First-principles data

Crystal, Symmetry, experiment, Theory, Remark, Result
YSc4GaN6, #10, -, PBEsol, -, shear modulus (Hill average) 130.5 GPa; Young's modulus (Hill average) 321.3 GPa; Poisson's ratio (Hill average) 0.231
RuNiGeSi, #6, -, PBE, -, shear modulus (Hill average) 96.65 GPa; Young's modulus (Hill average) 244.9 GPa
L12 FeNi3, #221, "C11 = 250.8 GPa (rectangular parallelepiped resonance), C12 = 148 GPa (298 K), C44 = 124 GPa (298 K)", PET-OMat-S (machine-learned potential), -, shear modulus (Hill average) 95.16 GPa; Young's modulus (Hill average) 238.5 GPa; elastic constant C11 237.9 GPa; elastic constant C12 122.8 GPa; elastic constant C44 133.3 GPa; Poisson's ratio (Hill average) 0.253
AlN, Fm-3m, "AlN (P63mc): shear modulus = 130 GPa (polycrystal, ultrasonic), Young's modulus = 308 GPa (ceramic, 298 K, dense); AlN (hexagonal, P63mc): Poisson's ratio = 0.25 (ceramic)", PET-OMAD-S+D3(BJ) (machine-learned potential), -, shear modulus (Hill average) 236.6 GPa; Young's modulus (Hill average) 547.4 GPa; elastic constant C11 480.1 GPa; elastic constant C12 158.8 GPa; elastic constant C44 306.7 GPa; Poisson's ratio (Hill average) 0.157
indium monoantimonide-I, -, "shear modulus = 22.1 GPa (isotropic average of measured elastic constants), Young's modulus = 61.9 GPa (zincblende, isotropic polycrystal average), C44 = 30.2 GPa (cubic ZnS structure), Poisson's ratio = 0.298 (isotropic average of measured elastic constants), longitudinal speed of sound = 3.66 km/s (298 K), transverse speed of sound = 1.91 km/s (293 K)", PBEsol, "doubtful: the k-mesh, or the interpolation on it, may be too coarse", shear modulus (Hill average) 13.10 GPa; Young's modulus (Hill average) 35.64 GPa; elastic constant C44 15.39 GPa; Poisson's ratio (Hill average) 0.361; longitudinal speed of sound in a polycrystal 3.258 km/s; transverse speed of sound in a polycrystal 1.521 km/s
Fe7CoNi6, #123, -, PET-OMat-S (machine-learned potential), -, shear modulus (Hill average) 76.69 GPa; Young's modulus (Hill average) 199.1 GPa; elastic constant C11 308.3 GPa; elastic constant C12 32.98 GPa; elastic constant C13 136.5 GPa; elastic constant C33 258.4 GPa
Sc3Ga2N5, #71, -, r2SCAN, -, shear modulus (Hill average) 119.2 GPa; Young's modulus (Hill average) 302.8 GPa; Poisson's ratio (Hill average) 0.270; longitudinal speed of sound in a polycrystal 8.378 km/s; transverse speed of sound in a polycrystal 4.701 km/s; elastic Debye temperature 709.0 K
Al4SnSiO10, #38, -, r2SCAN, -, shear modulus (Hill average) 100.3 GPa; Young's modulus (Hill average) 259.5 GPa; highest zone-centre vibration of the computed cell 937.1 cm⁻¹; Poisson's ratio (Hill average) 0.294; longitudinal speed of sound in a polycrystal 8.960 km/s; transverse speed of sound in a polycrystal 4.842 km/s
NaLi5ZnGa2, #8, -, PET-OMat-S (machine-learned potential), doubtful, shear modulus (Hill average) 8.44 GPa; Young's modulus (Hill average) 22.54 GPa; highest zone-centre vibration of the computed cell 345.0 cm⁻¹; energy of mixing from Na6ZnGa2 and Li6ZnGa2 in the C2/m structure 9.821 meV/atom; Poisson's ratio (Hill average) 0.336; longitudinal speed of sound in a polycrystal 3.679 km/s
PtPdSi2, #31, -, PET-OMat-S (machine-learned potential), -, shear modulus (Hill average) 64.79 GPa; Young's modulus (Hill average) 171.0 GPa
SnSi3, #42, -, r2SCAN, -, shear modulus (Hill average) 40.42 GPa; Young's modulus (Hill average) 102.0 GPa; energy of mixing from Si and Sn in the I4/mmm structure 99.50 meV/atom
Ag3NbTeS3, R3m, -, PET-OMAD-S (machine-learned potential), -, shear modulus (Hill average) 13.51 GPa; Young's modulus (Hill average) 34.78 GPa; highest zone-centre vibration of the computed cell 389.1 cm⁻¹; Poisson's ratio (Hill average) 0.288; longitudinal speed of sound in a polycrystal 3.038 km/s; transverse speed of sound in a polycrystal 1.659 km/s